First-principles data

According to r2SCAN+rVV10, Ba2MgAl2Sb4 in C2/m has an average volume per atom of 30.7 Å³/atom. At the r²SCAN level, Ni3IrSb8 in P2/m shows an average volume per atom of 21.6 Å³/atom. At the r²SCAN level, Al₂ZnV in I4̄m2, #119 shows an average volume per atom of 14.3 Å³/atom. According to r²SCAN, Na3GaCr2S6 in C2/m has an average volume per atom of 18.1 Å³/atom. According to r²SCAN, ReLuCa₂O₆ in P2₁/c, #14 has an average volume per atom of 12.6 Å³/atom. At the r²SCAN level, Sr2Ag7Al12 in P-6 shows an average volume per atom of 19.0 Å³/atom. According to r²SCAN, SnPd₅P in P4/mmm, #123 has an average volume per atom of 15.6 Å³/atom. At the r²SCAN level, Li2PaNpS4 in P2/m shows an average volume per atom of 21.0 Å³/atom. According to r²SCAN, FrK2PdF5 in P4/mbm has an average volume per atom of 18.9 Å³/atom. According to r2SCAN+rVV10, C₉H₁₁AlO₂Se in P1̄, #2 has an average volume per atom of 10.6 Å³/atom. Measurements on C9H11AlO2Se (P-1) find a volume of 11.39 Å³/atom (163 K, diffraction). According to r2SCAN+U+rVV10, MnCuNa₂Br₆ in P1, #1 has an average volume per atom of 27.6 Å³/atom. At the r²SCAN level, LaAlGe2O7 in P21/c shows an average volume per atom of 12.5 Å³/atom.